crystal  symmetry  system  theory  atomic volume [Å³ per atom]  measured
Zn2AgAu2Ca  #164  biaxial ε∥ = -2%, (0001) plane  DFT (r2SCAN)  19  -
KLi4NBr2  R-3m  -  DFT (r2SCAN)  18  -
Ga2BSb3  P3m1  -  DFT (PBEsol)  25  -
SnSiGe2  P-4m2  -2.25% biaxial strain in the (001) plane  GFN1-xTB (tight binding)  25  -
In2V3TiC2  #156  -  PET-MAD-S 1.6 (machine-learned potential)  14  -
GaBAsSb  #9  -  DFT (PBEsol)  20  -
silver antimonate  #12  -  PET-OMAD-S (machine-learned potential)  14  AgSbO3 (Fd-3m): volume 13.44 Å³/atom (298 K, diffraction)
ScGaCs2O4  #10  -  vdW-DF3-opt1  15  -
ZrNbP  I4/mmm  -  PET-OMat-S (machine-learned potential)  17  ZrNbP (Pnma): volume 17.08 Å³/atom (diffraction)
hydrogen bromide phase III  -  P = 1 GPa  r²SCAN+D3(BJ)  20  HBr (Cmc21) at ambient pressure: volume 23.36 Å³/atom (diffraction)
Na2K3RbAs2  #156  -3% uniaxial deformation along [11-20]  DFT (r2SCAN)  33  -
ZnHg2CdTe4  #82  -  SG4  33  -
HgMg2STe2  #44  -  PET-OMat-S (machine-learned potential)  31  -
Cd4SSe3  #166  -  hybrid DFT (HSE06)  22  -
MgAg5  F-43m  -  DFT (PBEsol)  18  -
Mg2SrBa2As4  #12  -  hybrid DFT (HSE06)  28  -
AlNiCrTi  #216  +2.4% uniaxial deformation along [001]  DFT (PBEsol)  13  -
SnCuSr  #194  -  optB88-vdW  28  -
RuMnW2  #225  -  PET-OMat-S (machine-learned potential)  14  -
AgAuTi4  #123  -  r²SCAN+SOC  17  -
CaSn2Sb  P4/mmm  -3% biaxial strain in the (001) plane  PET-OMat-S (machine-learned potential)  27  -
Ti6HfNb2In3  Cmmm  -1.2% biaxial strain in the (001) plane  r²SCAN+rVV10+SOC  18  -
IrHfLiSi  #216  -  DFT (PBEsol)  14  -
beta-platinum(II) iodide  -  -  DFT (r2SCAN)  35  -